Computed values

## P-doped CdTe (10^17 cm⁻³) grown at 700 °C with an anion share of 0.1
VASP (PBEsol) results
remark: in holes, at the solubility limit
base-10 logarithm of the doping limit per cm³: 19.23

## PbTi₂O₆ in P3̄1m, no. 162
HSE06 results
calculated VBM–CBM gap: 2.48 eV

## (001)-oriented Pt₃Zn surface in P2/m, no. 10
RPBE results
ΔE_O (RPBE): 1.79 eV

## (111) surface of diamond strained by −2.5% and fully terminated with equal numbers of chlorine, fluorine and hydrogen atoms
Our DFT code (LDA) results
remark: counted from the hydrogen-terminated face
surface stress change: -4.18 N/m

## carbon dioxide in Pa3̄, no. 205
r2SCAN results
mean atomic volume: 14.5 Å³ per atom
measured: volume 14.82 Å³/atom (150 K, diffraction)

## GaZrCl in P4/nmm
r2SCAN+rVV10 results
mean atomic volume: 19.2 Å³ per atom

## Zn(OH)2 in P212121
r2SCAN+rVV10 results
mean atomic volume: 10.2 Å³ per atom
measured: volume 10.65 Å³/atom (5 K, diffraction)

## BaNbF₆ in R3̄m, no. 166
r2SCAN results
formation energy: -3.66 eV per atom

## Sn in Al24Ga21B3N48
HSE (32% exact exchange) results
energy relative to the unstrained binaries: 121 meV per cation

## (101)-oriented ScNiGe surface in Pnma, no. 62
RPBE results
RPBE dissociative adsorption energy of CH₄ (adjacent fragments): -0.29 eV

## Si: silicon with 1 F, 3 Si and 1 H added, in charge state +2, structure dc8a3d
Our DFT code (PBEsol) results
net change in energy since the start: 0.61 eV

## YNi4Cu in P-6m2, (10-10) surface
PET-MAD results
non-dissociative N₂ adsorption energy for structures optimised and evaluated with a machine-learning interatomic potential: -1.56 eV

## ZrGaSn in I4/mmm, no. 139
r2SCAN results
density: 7.26 g/cc
cohesive energy: 4.33 eV per atom
D(E_F): 0.478 per eV per atom

## Zr₂Ga₃ in Fdd2, no. 43
r2SCAN results
shear modulus μ: 75 GPa
elastic modulus: 186 GPa

## LaThNi₄ in F4̄3m, no. 216
r2SCAN results
net spin moment: 0.00 μ_B/atom

## Cu3Au-type TaIr₃
r2SCAN results
mean atomic volume: 14.8 Å³ per atom
measured: volume 14.70 Å³/atom (diffraction)